First-principles data

| crystal | symmetry | case | functional | remark | theoretical band gap [eV] | expt. |
|---|---|---|---|---|---|---|
| CdSnO2 | #11 | at 9 GPa | HSE06@PBE | - | 0.60 | - |
| hexagonal gallium phosphide | - | - | B3LYP | - | 2.58 | GaP (P63mc): band gap 2.19 eV (nanostructure, film, 10 K, photoluminescence excitation) |
| Ga4AlN2Sb3 | #160 | - | r²SCAN | - | 0.00 | - |
| HfTa2C3 | #164 | ε_biax = -3.6% in the (0001) plane, all other strains zero | LDA (VWN) | - | 0.00 | - |
| W4SSe7 | P3m1 | - | HSE06@PBE | - | 1.15 | - |
| GeTaCSn | P3m1 | at 4 GPa | revPBE | - | 0.00 | - |
| CaNiGeH | #129 | biaxial ε_∥ = +1%, (100) plane | r²SCAN | - | 0.00 | - |
| indium monotelluride | #194 | - | GW (G₀W₀@PBE) | doubtful: the step to a band edge, which was taken from another method's bands, may not hold here | 0.65 | InTe (P63/mmc): band gap 1.8 eV (film, 2 layers, scanning tunnelling spectroscopy) |
| Sr2GeMnO6 | #164 | at 3 GPa | GGA-PBEsol | not the ground state | 1.26 | - |
| AuGaO3 | #15 | - | HSE06@PBE | - | 2.78 | - |
| alpha-silicon nitride | #159 | biaxial ε_∥ = +1.5%, (11-20) plane | GGA-PBEsol | - | 4.57 | unstrained Si3N4 (P31c): optical gap 5.6 eV (powder, diffuse reflectance edge) |
| RbLiSO | #156 | fixed KLiSO cell | HSE06 | - | 1.91 | - |
| ordered MoS1.75Se0.25 | #8 | ε_biax = +1.6% in the (100) plane, all other strains zero | PBE+D3(BJ) | - | 0.63 | - |
| ordered PbS0.2Te0.8 | #139 | at 2 GPa | GGA-PBE | - | 0.37 | - |
| VNb3P4 | #25 | - | r²SCAN | - | 0.00 | - |
| Na2O | Fm-3m | +1.6% biaxial strain in the (110) plane | HSE06@PBE | - | 3.38 | - |
| NiCu | #59 | biaxial ε_∥ = +0.75%, (001) plane | PW91 | - | 0.00 | - |
| 2H-AlCuO2 | - | - | HSE06+D3(BJ)-ATM | - | 3.34 | - |
| LiBeAs | P4/nmm | +1% uniaxial strain along [100] | PBE0@PBE | - | 2.19 | - |
| manganese(II) chloride | #12 | +4.5% [010]/[100] shear strain | PBE0 | - | 5.59 | - |
| gallium telluride | - | two-dimensional crystal, in-plane uniaxial ε = +4%, ⊥ shortest lattice translation, other dimensions kept constant | GGA-PBEsol | - | 1.57 | - |
| CdCrO4 | I41/amd | - | HSE06 | - | 3.50 | - |
| LuAl3O6 | #146 | -1.6% [1-100] uniaxial strain | HSEsol | - | 6.66 | - |
| Sc2BaSnO6 | #146 | - | r²SCAN | - | 3.43 | - |